BePb3STe3 (R3m)
functional: HSE06
electron effective mass m*: 0.97 m₀

Mn2NiZn3 (P4/mmm)
functional: WC
magnetic moment: 0.93 μB per atom

MoO12W3 (I4mm), -2% biaxial strain in the (110) plane
functional: r2SCAN
cell volume per atom: 13.7 Å³/atom

AgSr2Tl (P21/m)
functional: r2SCAN
remark: doubtful: two programs disagree under PBEsol
a-axis lattice constant: 6.380 Å
unit-cell parameter c: 9.257 Å

Ta3W2 (I4/mmm)
functional: EAM (force field)
K_0: 229 GPa
measured: Ta0.6W0.4 (alloy, Im-3m): bulk modulus = 237.9 GPa (298 K, ultrasonic pulse superposition)

A15 Ta3Au (Pm-3n), -1% biaxial strain in the (111) plane
functional: EAM (force field)
cell volume per atom: 18.8 Å³/atom
measured: unstrained Ta3Au (Pm-3n): volume = 17.78 Å³/atom (diffraction)

BInPSb (P3m1), -1.2% uniaxial strain along [1-100]
functional: r2SCAN
E(ε) − E(0): 1.394 meV atom⁻¹
uniaxial stress (tension positive): -1.640 GPa

As2Ca3MgN2Zn2 (Pm)
functional: PBEsol
median photon energy of the optical transitions: 3.534 eV

CdHg4SeTe4 (Imm2)
functional: r2SCAN
a-axis lattice constant: 4.593 Å
b lattice parameter: 22.94 Å
unit-cell parameter c: 6.476 Å
density: 7.320 g cm⁻³
mean nearest-neighbour (NN) spacing: 2.772 Å
distance from cadmium to the closest atom in its first coordination shell: 2.696 Å

Ga3InPSb3 (Amm2), -1.5% biaxial strain in the (100) plane
functional: r2SCAN
remark: doubtful
extinction coefficient at 589 nm: 1.063

CMo3Si (Cmcm), on the lattice of Ta3SiC
functional: HSE06
calculated E_gap: 0.00 eV

Cl3CsGa (Pm-3m)
functional: optB86b-vdW
cell volume per atom: 27.1 Å³/atom

Fe2MnPd2Pt (P2/m)
functional: PBEsol
remark: not the ground state
magnetic moment: 1.75 μB per atom

RhCu4Al5 (C2/m), +1.5% biaxial strain in the (010) plane
functional: HSE06
cell volume per atom: 14.4 Å³/atom

CoFe5Mn2 (P3m1)
functional: r2SCAN
remark: doubtful: a missing or small moment may come from starting with too little spin, or none
E_form: 0.57 eV/atom

ZnMnSi (P4/nmm)
functional: PBEsol
remark: not the ground state; without LO-TO splitting
maximum zone-center phonon frequency (no LO-TO splitting): 385 cm^-1

Pb4SnSe3Te2 (I4mm), -2% biaxial strain in the (001) plane
functional: MS2
calculated minimum direct band gap: 0.441 eV

CsLiO2 (C2/c)
functional: SevenNet-l3i5 (machine-learned potential)
remark: doubtful: it relaxed to a cell whose proportions differ from the given one's by over 8%
Hill-averaged shear modulus G_H: 6.36 GPa
Hill-averaged Young's modulus: 17.19 GPa
ν_VRH: 0.350
isotropic aggregate V_P: 2.897 km/s
shear sound speed (polycrystalline): 1.391 km/s
θ_D^el: 167.0 K

Co2FeNi9 (P4/mmm)
functional: r2SCAN
remark: without LO-TO splitting
maximum zone-center phonon frequency (no LO-TO splitting): 294 cm^-1

O6Sr2TiW (C2/m)
functional: SevenNet-l3i5 (machine-learned potential)
K_0: 150 GPa

InNTi2 (P63/mmc)
functional: PET-OMAD-S (machine-learned potential)
cell volume per atom: 14.0 Å³/atom

CuFeO2 (C2/m), +1.2% biaxial strain in the (001) plane
functional: PBEsol
cell volume per atom: 11.1 Å³/atom
measured: unstrained CuFeO2 (R-3m): volume = 11.41 Å³/atom (diffraction)

PtTe4Ti (P2/m)
functional: LDA (VWN)
density of states within about 0.2 eV of the Fermi energy: 0.647 states/eV per atom

LaAuCdAs2 (P3m1)
functional: PET-OMAD-S (machine-learned potential)
cell volume per atom: 23.8 Å³/atom

Ag4Au4Pb (I4/mmm)
functional: r2SCAN+SOC
density of states within about 0.2 eV of the Fermi energy: 0.284 states/eV per atom

Ag3CoCu4 (Pmm2)
functional: PET-OMat-S (machine-learned potential)
lowest zone-center optical phonon frequency (negative if imaginary): 81.83 cm^-1

MgTiZn (P4/nmm)
functional: PBEsol
remark: without LO-TO splitting
maximum zone-center phonon frequency (no LO-TO splitting): 267 cm^-1

C2CrMo2N2Nb (P-3m1), -1.5% uniaxial strain along [11-20]
functional: r2SCAN
a-axis lattice constant: 2.868 Å
unit-cell parameter c: 22.48 Å
density: 8.143 g cm⁻³
mean nearest-neighbour (NN) spacing: 2.130 Å
distance from nitrogen to the closest atom in its first coordination shell: 2.074 Å
longest N–X distance (X = first-shell neighbor): 2.216 Å

As6Ga7Sb (R3m), +1% biaxial strain in the (0001) plane
functional: r2SCAN
strain along the (0001) plane normal: -0.418 %

Al5GaP5As (Pmm2), +6.75% shear strain between [001] and [010]
functional: HSE12s
calculated minimum direct band gap: 1.884 eV
reciprocal of the direction-averaged inverse hole effective mass: 0.327 m₀

Cd4MgS3Se2 (C2/m)
functional: EV93
calculated E_gap: 0.52 eV

C3NV2Zr2 (R-3m)
functional: vdW-DF2
calculated E_gap: 0.00 eV